Compound & Symmetry & System & Functional & Remark & Result & experiment \\
\hline
wurtzite-stannite Cu2HgGeS4 & Pmn21 & - & r2SCAN & - & highest phonon frequency at q = 0 for the cell used in the calculation 385.9 cm⁻¹ & - \\
A15 Nb$_{3}$Sn & - & ε_[111] = -2%, uniaxial & LDA & - & electronic density of states near the Fermi level (within about 0.2 eV) 1.384 states/eV per atom & - \\
zinc-blende BeS & F$\bar{4}$3m, No. 216 & ε_[001] = -1%, uniaxial & GLLB-SC & - & computed lowest direct band-gap energy E$_{dir}$ 7.434 eV & - \\
tetragonal InO & I4/mmm, No. 139 & - & PET-OMAD-S+D3(BJ) (machine-learned potential) & - & mean atomic volume 17.9 Å3/atom & - \\
ScTaO4 & C2/c & - & PBEsol & - & frequency of the lowest Γ-point optical mode (negative values denote imaginary frequencies) 105.2 cm⁻¹ & - \\
CrNi5 & P-62m & - & MEAM (force field) & - & elastic modulus C$_{44}$ 62.82 GPa; ν$_{VRH}$ 0.311; v$_{L}$ (polycrystal) 5.821 km s⁻¹; transverse wave speed c$_{T}$ in a polycrystalline solid 3.050 km s⁻¹; θ$_{D}$ from elastic constants 455.8 K & - \\
SnGe5S2Te4 & Cm & +2% uniaxial strain along [100], other dimensions held & HSE06 & - & computed bandgap energy 0.65 eV & - \\
trigonal HfTi$_{3}$Si$_{2}$C$_{6}$ & P3m1, No. 156 & - & r2SCAN & without LO-TO splitting & top zone-centre optical mode 812 cm⁻¹ & - \\
trigonal Y$_{2}$Pt$_{3}$CuAl$_{2}$ & P3m1, No. 156 & - & r2SCAN+rVV10 & - & formation energy from the elements -1.06 eV per atom & - \\
rhombohedral SrPbSn$_{2}$O$_{6}$ & R3, No. 146 & ε_[0001] = -1.6%, uniaxial & PBEsol+D3(BJ) & - & energy difference ΔE with respect to the unstrained lattice 1.089 meV/atom; σ$_{uniaxial}$ (tensile > 0) -1.327 GPa & - \\
MnTe & F-43m & - & HSE06 & - & lattice constant a 6.419 Å; ρ 4.584 g/cm³; average distance from each atom to its closest neighbor 2.780 Å; average bond length from Mn to its 4 closest atoms 2.780 Å & a = 6.338 Å (α, zinc blende, 298 K); MnTe (hexagonal, P63/mmc): density 6 g/cm³ (298 K) \\
β-ErH2 & Fm-3m & -2% biaxial strain in the (110) plane & r2SCAN & - & computed bandgap energy 0.00 eV & - \\
tetragonal In$_{5}$P$_{4}$Sb & I$\bar{4}$m2, No. 119 & - & PET-OMat-S (machine-learned potential) & - & incompressibility 52 GPa & - \\
orthorhombic SrN$_{6}$ & Fddd, No. 70 & at 7.5 GPa & AM05 & - & computed lowest direct band-gap energy E$_{dir}$ 3.398 eV & - \\
Sc2InAl2N5 & I4mm & - & PBEsol & without LO-TO splitting & top zone-centre optical mode 779 cm⁻¹ & - \\
MgAg2SiSe4 & I-42m & +3% uniaxial strain along [001], other dimensions held & HSE06 & - & average distance from each atom to its closest neighbor 2.442 Å; shortest Se nearest-neighbour distance 2.301 Å; maximum distance from Se to its first-shell neighbors 2.697 Å & - \\
tetragonal La$_{5}$Ag & P4/mmm, No. 123 & (110) in-plane biaxial strain of +2% & r2SCAN+rVV10 & - & electronic density of states near the Fermi level (within about 0.2 eV) 1.376 states/eV per atom; energy difference ΔE with respect to the unstrained lattice 3.322 meV/atom; mean in-plane stress σ$_{∥}$ (positive = tensile) 0.708 GPa & - \\
tetragonal Al$_{2}$NP & P$\bar{4}$m2, No. 115 & ε_[100] = -1.6%, uniaxial & HSE06 & doubtful: the average over energy may be far from the value at the Fermi level itself, and can even change the other way & electronic density of states near the Fermi level (within about 0.2 eV) 0.052 states/eV per atom & - \\
Sr4Bi2O & I4mm & - & DD-RSH-CAM+SOC & - & computed bandgap energy 1.01 eV & - \\
hexagonal ScTi$_{2}$Zn$_{6}$ & P6/mmm, No. 191 & - & PET-OMat-S (machine-learned potential) & - & mean atomic volume 16.0 Å3/atom & - \\
monoclinic Rb$_{2}$CsKAg$_{4}$S$_{4}$ & C2/m, No. 12 & - & CHGNet 0.3.0 (machine-learned potential) & without LO-TO splitting & top zone-centre optical mode 209 cm⁻¹ & - \\
tetragonal CoPt$_{2}$Fe$_{2}$ & I4mm, No. 107 & - & HSE06 & - & formation energy from the elements -0.47 eV per atom & - \\
orthorhombic ZnBiTe & Pmn2$_{1}$, No. 31 & - & r2SCAN+rVV10 & - & mean atomic volume 27.4 Å3/atom & - \\
CuInSe2 & P-4m2 & - & PBEsol & - & mean atomic volume 24.1 Å3/atom & CuInSe2 (I-42d): volume 24.30 Å³/atom (293 K, diffraction) \\
trigonal CsSrBiBr$_{6}$ & P312, No. 149 & (11$\bar{2}$0) in-plane biaxial strain of -1.6% & r2SCAN & - & frequency of the lowest Γ-point optical mode (negative values denote imaginary frequencies) 11.08 cm⁻¹; mean electronic dielectric constant ε$_{∞}$ 2.926; long-wavelength index of refraction (isotropic average) 1.711 & - \\
trigonal Ga$_{4}$P$_{2}$AsSb & P3m1, No. 156 & - & MACE-MPA-0 (machine-learned potential) & - & formation energy from the elements -0.29 eV per atom & - \\
hexagonal Na$_{3}$Sr$_{3}$AsSb$_{2}$ & P$\bar{6}$2m, No. 189 & at 4.5 GPa & PBEsol & without LO-TO splitting & top zone-centre optical mode 234 cm⁻¹ & - \\
AgMg2BO4 & I-42m & - & PET-OMat-S (machine-learned potential) & - & mean atomic volume 10.8 Å3/atom & - \\
monoclinic Ca$_{2}$La$_{4}$CoNi$_{3}$ & Cm, No. 8 & (001) in-plane biaxial strain of +1% & r2SCAN & - & lattice constant a 8.206 Å; lattice parameter b 7.827 Å; unit cell dimension c 8.580 Å; ρ 5.404 g/cm³; average distance from each atom to its closest neighbor 2.865 Å; shortest Ca nearest-neighbour distance 3.332 Å & - \\
cubic Sr$_{2}$ScNbO$_{6}$ & Fm$\bar{3}$m, No. 225 & - & r2SCAN+D3(BJ)-ATM & without LO-TO splitting & top zone-centre optical mode 868 cm⁻¹ & - \\
monoclinic Hf$_{2}$TeSe & Pc, No. 7 & - & RPA@r2SCAN & - & formation energy from the elements -0.93 eV per atom & - \\
monoclinic Sn$_{2}$Ta$_{2}$O$_{7}$ & C2/m, No. 12 & - & PBEsol & - & mean atomic volume 13.7 Å3/atom & Sn2Ta2O7 (Fd-3m): volume 13.04 Å³/atom (diffraction) \\